Calculated properties

Formula & Space group & System & Functional & Remark & Result & experimental value \\
\hline
K2CuNbS4 & Fddd & (100) surface, 5.5 Å film & PBEsol & - & surface energy 1.03 J m⁻² & - \\
trigonal O6 Po1 Pt1 Sr1 & P312, trigonal & - & HISS & - & calculated min. direct gap 3.688 eV & - \\
orthorhombic Cd1 Cl3 F1 Rb2(0 1 0) surface & Immm, orthorhombic & 12.9 Å thin film & HSE06 & - & surface energy 0.19 J m⁻² & - \\
tetragonal Al1 In1 Sr1 Te4(1 0 0) surface & P4/nbm, tetragonal & 4.1 Å thin film & HSE06 & - & calculated min. direct gap 2.493 eV & - \\
tetragonal Co1 Nd1 Si3(1 0 0) surface & I4mm, tetragonal & 8.1 Å thin film & PBEsol & - & density of states N(E) averaged over approximately E$_F$ ± 0.2 eV 1.304 states/eV per atom; spin polarization P close to the Fermi level 59.53 %; maximum site-projected spin moment 3.220 μB & - \\
Ti2HfNb2C5 & R3m & - & PBEsol & - & density of states N(E) averaged over approximately E$_F$ ± 0.4 eV 0.277 states/eV per atom & - \\
GaAl4N5 & Immm & - & PBEsol & - & lowest zone-centre optic mode frequency (negative when imaginary) 168.5 cm⁻¹ & - \\
monoclinic In1 Ni3 Pd3 Sn1 & Pm, monoclinic & - & r2SCAN & doubtful & energy relative to the composition-weighted average of Ni$_6$InSn and Pd$_6$InSn in their P$\bar{6}$m2 forms 48.23 meV atom⁻¹ & - \\
cubic MgZrF$_6$ & - & point defect Lu$_\text{Zr}$, 1 out of 4 & mBEEF & - & total magnetic moment per cell 1 μB; maximum site-projected spin moment 0.103 μB & - \\
fcc Zr(1 1 0) surface & - & 11.0 Å thin film & HSE06 & doubtful: it includes the strain energy of another functional's geometry & surface energy 1.72 J m⁻² & Zr (α (hcp), P63/mmc): mean surface energy 1.9 J/m² \\
tetragonal Ba1 Ga2 Pt2 & P4/nmm, tetragonal & - & PBEsol & - & E$_{form}$ -0.79 eV atom⁻¹ & - \\
tetragonal Ge1 Ru2 Sn1(1 1 0) surface & P4/mmm, tetragonal & 8.7 Å thin film & PBEsol & - & work function φ 4.73 eV & - \\
monoclinic Al3 Sc2 Si2 & C2/m, monoclinic & - & r2SCAN & - & bulk modulus B$_0$ 102 GPa & - \\
monoclinic Ca6 Ge2 O1 & P2$_1$/c, monoclinic & neutral point defect N$_\text{i}$, supercell size: 36 atoms, reference: pure elements & PBEsol & doubtful & E$_f$ -3.19 eV & - \\
cubic Ga1 Ir1 V6 & Pm$\bar{3}$, cubic & point defect Li$_\text{Ga}$, 1 out of 4 & r2SCAN+rVV10 & - & density of states N(E) averaged over approximately E$_F$ ± 0.4 eV 0.865 states/eV per atom & - \\
TiTe2 & P63mc & - & PBEsol+DMFT & - & maximum long-time d-shell magnetic moment in the paramagnetic phase 0.117 μB; largest equal-time local magnetic moment of any d shell 1.543 μB; mass enhancement factor 1.151 & - \\
post-perovskite MgGeO$_3$ & Cmcm, orthorhombic & - & HISS & - & calculated maximum gap around the Fermi energy 5.972 eV; calculated energy gap between occupied and unoccupied states 5.972 eV & MgGeO3 (Pbca): optical gap 5.68 eV (polycrystal, 295 K, diffuse reflectance) \\
Cu3Au5 & Amm2 & - & EAM (force field) & - & transverse elastic wave velocity in the polycrystal 1.548 km/s; θ$_D$^el 213.9 K & - \\
orthorhombic N5 Ti2 Zr3 & Immm, orthorhombic & - & r2SCAN+D3(BJ)+SOC & - & density of states N(E) averaged over approximately E$_F$ ± 0.2 eV 0.352 states/eV per atom & - \\
InCuHfSe3 & Cmcm & neutral Cu-on-Hf antisite, 36-atom cell, from the pure elements & r2SCAN & - & E$_f$ 4.92 eV & - \\
monoclinic At1 Ca1 H1 O1(0 1 0) surface & C2/m, monoclinic & 10.4 Å thin film & HSE06 & - & z$_{max}$ − z$_{min}$ of the slab's atomic positions 9.177 angstrom; shortest interatomic distance 0.958 angstrom & - \\
trigonal Ba1 Sb2 Zn2(10$\bar{1}$1) surface & P$\bar{3}$m1, trigonal & 10.5 Å thin film & HSE12s & - & calculated min. direct gap 1.063 eV & - \\
YbRu2Si2 & I4/mmm & (100) surface, 8.3 Å film & HSEsol & - & work function φ 4.42 eV & - \\
rhombohedral Co1 Ge1 Si1 Zr1 & R3m, rhombohedral & point defect As$_\text{Si}$, 25% As doping & LDA (VWN) & - & density of states N(E) averaged over approximately E$_F$ ± 0.4 eV 0.530 states/eV per atom & - \\